DFT results

Crystal, Space group, System, Functional, Remark, Result, experiment
BaAu2AlGe, F222, -, r2SCAN, -, density of states N(E) averaged over approximately E_F ± 0.4 eV 0.417 states/eV per atom; highest Γ-point phonon frequency of the simulation cell 226.6 cm^-1, -
ScIr2AgB2, Cmmm, -, HSE06, -, cell volume per atom 14 Å³/atom, -
Ca2AuSi, Fm-3m, -, PET-OMAD-S (machine-learned potential), -, E_f -0.5 eV per atom, -
HfZrGe2, R-3m, -, r2SCAN, -, E_f -0.8 eV per atom, -
ordered Rb0.5K0.5AuSe0.5S0.5, Amm2, -, r2SCAN+SOC, -, harmonic mean of the directional hole effective masses 0.867 m0, -
Hf3TiCN3, Pmm2, -, r2SCAN, -, cell volume per atom 11 Å³/atom, -
3R-TaS2, -, -3% uniaxial strain along [0001], rVV10, without LO-TO splitting, highest optical phonon frequency at Γ 390 cm^-1, "unstrained TaS2 (2H, P63/mmc): highest zone-centre phonon = 400 cm⁻¹ (Raman spectroscopy)"
Li3CoO4, Cmmm, on the lattice of Li3IrO4, LDA, -, net magnetic moment μ 0.2 μ_B/atom, -
Ag2SiS3, P21/c, -, r2SCAN, without LO-TO splitting, highest optical phonon frequency at Γ 592 cm^-1, -
Ag3TiF7, Cm, -, PBE0, -, computed band-gap energy 4.3 eV, -
ZrSe2, P63mc, on the lattice of TiSe2, r2SCAN, -, density of states N(E) averaged over approximately E_F ± 0.2 eV 0.173 states/eV per atom, -
MgAg2SiS4, I-4, -, DD-RSH-CAM, -, computed lowest direct band-gap energy E_dir 3.834 eV, -
Ba2Ta2O7, Imma, +1.2% shear strain between [001] and [010], GW (G₀W₀@HSE06), -, computed lowest direct band-gap energy E_dir 5.236 eV, -
Al2PSb, R3m, "+2.25% uniaxial strain along [0001], other dimensions held", PBEsol, -, computed band-gap energy 0.3 eV, -
fluorite-type AuAl2, -, -1.2% biaxial strain in the (001) plane, EAM (force field), -, cell volume per atom 20 Å³/atom, unstrained AuAl2 (Fm-3m): volume = 18.00 Å³/atom (diffraction)
LaPtAl3, I4mm, -, PET-OMAD-S (machine-learned potential), -, E_f -0.8 eV per atom, -
ordered Mg0.5Zn0.5PbAs2, I-4, +2.4% uniaxial strain along [100], r2SCAN, -, total energy per atom referenced to zero strain 2.009 meV per atom; uniaxial stress (tension positive) 1.003 GPa, -
ordered SnTeS0.25Se0.75, Cm, -, rVV10, -, E_f -0.2 eV per atom, -
full-Heusler HfCo2Ga, -, -, r2SCAN, -, density of states N(E) averaged over approximately E_F ± 0.2 eV 0.329 states/eV per atom; mean carrier speed at the Fermi energy 4.467 10⁵ m/s; spin polarization around the Fermi energy 75.87 %; largest on-site spin moment 0.754 Bohr magnetons, -
zinc-blende AlAs, F-43m, +1% biaxial strain in the (111) plane, MACE-MPA-0 (machine-learned potential), -, cell volume per atom 24 Å³/atom, unstrained AlAs (F-43m): volume = 22.67 Å³/atom (diffraction)
Pd3Ge2, P-3m1, -, PBEsol, -, E_f -0.4 eV per atom, -
TaW5Nb2, I4/mmm, -, PET-OMat-S (machine-learned potential), -, shear modulus (VRH average) 83.30 GPa; Young's modulus (Voigt–Reuss–Hill average) 224.7 GPa; single-crystal elastic constant C11 382.0 GPa; single-crystal elastic constant C12 181.0 GPa; single-crystal elastic constant C13 181.7 GPa; single-crystal elastic constant C33 380.2 GPa, -
ZnRh2, Fd-3m, on the lattice of MgRh2, WC, doubtful, net magnetic moment μ 0.0 μ_B/atom, -
Pb2Bi2STe4, R3m, -, PBE0, -, computed band-gap energy 1.1 eV, -
KTlS, P3m1, on the lattice of RbTlS, DD-r2SCANH, -, computed lowest direct band-gap energy E_dir 2.783 eV, -
AlSH, P1, -, rVV10, -, cell volume per atom 19 Å³/atom, -
K2YBiS4, P2/m, +1.5% uniaxial strain along [100], HSE06, -, computed band-gap energy 2.8 eV, -
zinc-blende GaAs, F-43m, -, N12, -, E_f -0.3 eV per atom, formation enthalpy = -17 kcal/mol (298 K)
Ir3In, Pm-3m, on the lattice of Pt3In, HSE06, -, lowest zone-center optical phonon frequency (negative if imaginary) 79.33 cm^-1, -
full-Heusler VFe2Si, -, at 7.5 GPa, PBEsol, -, density of states N(E) averaged over approximately E_F ± 0.2 eV 0.963 states/eV per atom; mean carrier speed at the Fermi energy 1.670 10⁵ m/s; spin polarization around the Fermi energy 76.34 %; largest on-site spin moment 0.430 Bohr magnetons, -
Mg2CdO3, P-3m1, +0.8% biaxial strain in the (10-10) plane, PBEsol, -, cell volume per atom 11 Å³/atom, -
BeZn3S4, R3m, +2.4% uniaxial strain along [1-100], PBEsol, -, cell volume per atom 18 Å³/atom, -